DFT results

[HISS+SOC] In3GaAs4 (space group Pmm2): calculated E_g = 0.7 eV; vs lab value: In0.75Ga0.25As (alloy, F-43m): band gap 0.57 eV (12 K, band-to-band photoluminescence peak)
[DFT-PBEsol] trigonal Au2Zn3 (space group P-3m1): calculated E_g = 0.0 eV
[r2SCAN+D3(BJ)] SrAl4O7 (space group C2/c), -1% biaxial strain in the (001) plane: calculated E_g = 4.6 eV; vs lab value: SrAl4O7 (C2/c): optical gap 5.11 eV (powder, doped with 15% Dy3+, combustion synthesis, UV absorption)
[GW (G0W0 from HSE06)] rhombohedral ordered In0.5Al0.5N (space group R3m): calculated E_g = 2.3 eV; vs lab value: In0.5Al0.5N (alloy, wurtzite, P63mc): optical gap 2.56 eV (film, sputtered on sapphire, degenerate n-type 10^20-10^21 cm-3, Burstein-Moss shifted)
[mBEEF] rhombohedral Ce2TeH4 (space group R-3m): calculated E_g = 0.0 eV
[OFR2] tetragonal diiron carbide (space group I4/mcm): calculated E_g = 0.0 eV
[HSE06+D3(BJ)] Pt3TeS2Se3 (space group Cm), -1% uniaxial strain along [010]: calculated E_g = 0.0 eV
[B1WC] trigonal MgCdZnO3 (space group P3m1), (0001) in-plane biaxial strain of -0.5%: calculated E_g = 1.8 eV
[DD-RSH-CAM] trigonal Mg2In2S2Se3 (space group P-3m1): calculated E_g = 2.1 eV
[hybrid DFT (HSE06)] monoclinic Cd2La2CuAgP4 (space group Cm): calculated E_g = 0.8 eV
[DSH] trigonal CaBi2O6 (space group P-31m), (0001) in-plane biaxial strain of +0.5%: calculated E_g = 3.9 eV
[DFT-PBEsol] tetragonal NaMgSb (space group P4/nmm): calculated E_g = 1.0 eV
[DD-RSH-CAM] monoclinic ScGaIn2S6 (space group Pm), lattice parameters set to ScGaBi2S6 values: calculated E_g = 3.0 eV
[hybrid DFT (HSE06)] Cd5ZnSeS3Te2 (space group Cm), -3% biaxial strain in the (010) plane: calculated E_g = 1.6 eV
[DFT (LDA)] hexagonal Y2S (space group P63mc), lattice parameters set to Sc2S values: calculated E_g = 0.0 eV
[PBEsol+U] rhombohedral KMg2BO3Br2 (space group R32): calculated E_g = 4.4 eV
[DD-PBE0+SOC] triclinic SrBO3 (space group P1): calculated E_g = 7.6 eV
[HSE12] cubic Ti2TaGe (space group Fm-3m): calculated E_g = 0.0 eV
[hybrid DFT (HSE06)] thortveitite-type manganese(II) diarsenate (remark: not the ground state): calculated E_g = 2.9 eV
[DFT (r2SCAN)] orthorhombic LaSO (space group Cmce): calculated E_g = 1.8 eV; vs lab value: optical gap 2.56 eV (the onset of absorption within the sulphur pairs, at an unstated temperature, by diffuse reflectance, on a powder)
[PBEsol+SOC] hcp elemental iron: calculated E_g = 0.0 eV; vs lab value: Fe (phase not stated): band gap 0 eV (a metal, no gap)
[hybrid DFT (HSE06)] monoclinic AgNb3O8 (space group C2/c): calculated E_g = 3.2 eV
[DFT (LDA)] VO2 (space group Fm-3m), on the lattice of CrO2: calculated E_g = 0.0 eV; vs lab value: unstrained VO2 (monoclinic, P21/c): optical gap 0.62 eV (semiconducting phase, just below the 340 K transition, optical measurements)
[r2SCAN+SOC] tetragonal SrMgAl (space group P4/nmm): calculated E_g = 0.0 eV
[BEEF-vdW] InGaSe2 (space group P3m1): calculated E_g = 0.5 eV
[HSE06+D3(BJ)] trigonal Hf3SSe4Te (space group P3m1), +1% strain along [11-20], no Poisson relaxation: calculated E_g = 0.0 eV
[hybrid DFT (HSE06)] rhombohedral NaIrF6 (space group R-3), +1.5% strain applied along the [1-100] axis: calculated E_g = 1.8 eV
[HISS] orthorhombic Rb2TaNbO6 (space group Imm2), lattice parameters set to K2TaNbO6 values: calculated E_g = 4.1 eV
[HISS] rhombohedral BaPb2I6 (space group R-3m): calculated E_g = 3.2 eV
[DSH] monoclinic calcium monoaluminate (space group P21/m), ε_biax = +1.6% in the (001) plane, all other strains zero: calculated E_g = 8.6 eV
[hybrid DFT (HSE06)] cubic PdGa2 (space group Fm-3m): calculated E_g = 0.0 eV
[DFT (r2SCAN)] monoclinic ordered Sn0.75Ge0.25Se (space group Pm): calculated E_g = 0.8 eV